First-principles data

Within r²SCAN, intermetallic YRu3Ga2 in P6/mmm, hexagonal is found to have an energy of formation of -0.36 eV per atom.
intermetallic Gd2Mg15 in R-3m, rhombohedral was studied in GGA-PBE, where its energy of formation equals -0.01 eV per atom.
intermetallic YCu4Al8 in I4/mmm, tetragonal was studied in GGA-PBE, where its energy of formation equals -0.31 eV per atom.
Within r²SCAN, RbK3ZnO3 in P1 is found to have an energy of formation of -1.33 eV per atom.
intermetallic MgCuAgBe3 in R3m, rhombohedral was studied in r²SCAN, where its energy of formation equals -0.07 eV per atom.
the barium magnesium thorium oxide Ba5Mg2Th2O11 in I4/mmm, tetragonal was studied in r²SCAN, where its energy of formation equals -3.23 eV per atom.
Mo2NH in Imma was studied in r²SCAN, where its energy of formation equals -0.22 eV per atom.
the potassium zirconium chloride K3Zr2Cl9 in P63/m, hexagonal was studied in HSEsol, where its energy of formation equals -2.05 eV per atom.
Within r²SCAN+D4, RhTe6I3 in R-3c, rhombohedral is found to have an energy of formation of -0.24 eV per atom.
double perovskite Sr2NiReO6 was studied in r²SCAN+U+rVV10, where its energy of formation equals -2.42 eV per atom.
Within r²SCAN, Pt2Cu3Al3 in Pn-3m is found to have an energy of formation of -0.59 eV per atom.
Na2Sr8Si3Bi2 in R-3m, rhombohedral was studied in r²SCAN, where its energy of formation equals -0.60 eV per atom.
cadmium diphosphate in C2/m, monoclinic was studied in r²SCAN+U, where its energy of formation equals -2.22 eV per atom.
Within GGA-PBE, the cesium mercury telluride Cs2HgTe2 in Ibam, orthorhombic is found to have an energy of formation of -0.81 eV per atom.
Within r²SCAN+D4, SbAsF8 in P21/m, monoclinic is found to have an energy of formation of -2.37 eV per atom.
Within r²SCAN, 12R-BaFeO3 is found to have an energy of formation of -2.26 eV per atom.
Measurements on MgH2 (P42/mnm) find a formation enthalpy of -76.1 kJ/mol. cotunnite-type magnesium dihydride was studied in GGA-PBE, where its energy of formation equals -0.10 eV per atom.
the calcium bismuth fluoride CaBiF7 in P21/m, monoclinic was studied in r²SCAN, where its energy of formation equals -2.73 eV per atom.
Within r²SCAN+rVV10, the nickel titanium fluoride NiTiF6 in R-3, rhombohedral is found to have an energy of formation of -3.18 eV per atom.
the potassium silver iodide K2Ag3I5 in P3m1, trigonal was studied in r²SCAN+rVV10, where its energy of formation equals -0.77 eV per atom.
Within r²SCAN+U+rVV10, the lithium iron tungsten chloride LiFeW3Cl12 in P2, monoclinic is found to have an energy of formation of -1.22 eV per atom.
Within HSE, beta-dirubidium oxalate is found to have an energy of formation of -1.58 eV per atom.
In experiments on FeCl3 (molysite, R-3), the formation enthalpy is -399.5 kJ/mol (298.15 K). iron trichloride in Imm2, orthorhombic was studied in r²SCAN+U, where its energy of formation equals -0.97 eV per atom.
the uranium hafnium nitride UHf4N5 in R-3m, rhombohedral was studied in r²SCAN, where its energy of formation equals -1.85 eV per atom.